Computed values

We ran vdW-DF3-opt1 on YNiC2 in Amm2 and found that its density of states N(E) averaged over approximately E$_F$ ± 0.2 eV is 0.321 states/eV per atom and its average Fermi velocity is 3.490 10⁵ m/s. When VNi5 in Cmmm is calculated with r²SCAN, the density of states N(E) averaged over approximately E$_F$ ± 0.2 eV is 1.074 states/eV per atom. We ran PBEsol on PtIr in #59 and found that its density of states N(E) averaged over approximately E$_F$ ± 0.2 eV is 1.128 states/eV per atom, its average Fermi velocity is 4.041 10⁵ m/s, its shear modulus (VRH average) is 152.2 GPa, its aggregate Young's modulus Y (VRH) is 396.5 GPa, its polycrystalline Poisson's ratio ν (Hill average) is 0.303 and its v$_L$ (polycrystal) is 4.932 km/s. When FeO (Fm-3m) is measured, the ordered moment is 4.03 μB (for Fe, for the composition Fe₀.₉₉O, at 8 K, by neutron diffraction, on a powder). When FeO in P42/mmc (on the lattice of CuO) is calculated with r2SCAN+SOC, the density of states N(E) averaged over approximately E$_F$ ± 0.2 eV is 0.402 states/eV per atom, the largest atomic spin magnetic moment is 3.651 μ_B and the magnitude of the largest atomic orbital magnetic moment is 0.047 μ_B. In the lab, unstrained TiCo2Al (Fm-3m) shows an ordered moment of 0.35 μB (for Co). We ran r²SCAN on Heusler TiCo2Al in Fm-3m (+3.6% biaxial strain in the (001) plane, other dimensions held) and found that its density of states N(E) averaged over approximately E$_F$ ± 0.2 eV is 0.321 states/eV per atom, its average Fermi velocity is 4.272 10⁵ m/s, its spin polarization near the Fermi level is 90.02 %, its largest atomic spin magnetic moment is 0.906 μ_B, its strain energy per atom is 39.23 meV atom⁻¹ and its mean biaxial stress (tension positive) is 13.03 GPa. When Ti$_4$TaCu$_3$ in #123 is calculated with r²SCAN, the density of states N(E) averaged over approximately E$_F$ ± 0.2 eV is 1.258 states/eV per atom. We ran HSE06 on Mg$_4$IrCu in #97 (at 5 GPa) and found that its density of states N(E) averaged over approximately E$_F$ ± 0.2 eV is 0.137 states/eV per atom. We ran optB88-vdW on PdSn in #63 and found that its density of states N(E) averaged over approximately E$_F$ ± 0.2 eV is 0.380 states/eV per atom and its average Fermi velocity is 7.507 10⁵ m/s. When Nb$_2$Ag in #140 (on the lattice of Nb2Pd) is calculated with r2SCAN+D3(BJ)-ATM (remark: doubtful: the average over energy may be far from the value at the Fermi level itself, and can even change the other way), the density of states N(E) averaged over approximately E$_F$ ± 0.2 eV is 1.026 states/eV per atom. When Hf$_2$SnN MAX phase is calculated with LDA, the density of states N(E) averaged over approximately E$_F$ ± 0.2 eV is 0.373 states/eV per atom. When Hf$_2$C in #164 (on the lattice of Ta2C) is calculated with HSE06, the density of states N(E) averaged over approximately E$_F$ ± 0.2 eV is 0.353 states/eV per atom and the average Fermi velocity is 4.654 10⁵ m/s. We ran r²SCAN on BaLiCu$_2$ in #160 and found that its density of states N(E) averaged over approximately E$_F$ ± 0.2 eV is 0.619 states/eV per atom, its average Fermi velocity is 3.505 10⁵ m/s, its direction-averaged Drude plasma frequency is 3.584 eV, its bare in-plane plasma frequency ω$_p$,ab is 4.089 eV, its c-axis Drude plasma frequency is 2.254 eV and its direction-averaged ρλ is 17.97 10⁻¹⁶ Ω m².